Calculated properties

r2SCAN gives post-perovskite MgGeO3 (+2.25% strain applied along the [010] axis) (remark: without LO-TO splitting) a highest Γ-point phonon frequency of 752 cm-1. As measured, unstrained MgGeO3 (R-3) has a highest zone-centre phonon of 719 cm⁻¹ (powder, 293 K, Raman spectroscopy). vdW-DF2 predicts that hexagonal CoCN2 in P6_3/mmc (remark: without LO-TO splitting) has a highest Γ-point phonon frequency of 1906 cm-1. PBEsol gives orthorhombic Cu2ZnSiSe2Te2 in Fmm2 (+2% strain applied along the [001] axis) (remark: without LO-TO splitting) a highest Γ-point phonon frequency of 367 cm-1. r2SCAN predicts that monoclinic YCuSe2 in C2/m (remark: without LO-TO splitting) has a highest Γ-point phonon frequency of 209 cm-1. PBEsol predicts that monoclinic ordered In0.5GaAl0.5NAs in Pm (pressurized to 6 GPa) (remark: without LO-TO splitting) has a highest Γ-point phonon frequency of 625 cm-1. r2SCAN gives Zr3TaV4Ge4 in I4mm (remark: without LO-TO splitting) a highest Γ-point phonon frequency of 321 cm-1. MACE-MPA-0 (machine-learned potential) gives NaSiH in P21/m (remark: without LO-TO splitting) a highest Γ-point phonon frequency of 1721 cm-1. r2SCAN predicts that triclinic Cd4Hg2S4TeSe in P1 ((001) in-plane biaxial strain of +3%) (remark: without LO-TO splitting) has a highest Γ-point phonon frequency of 269 cm-1.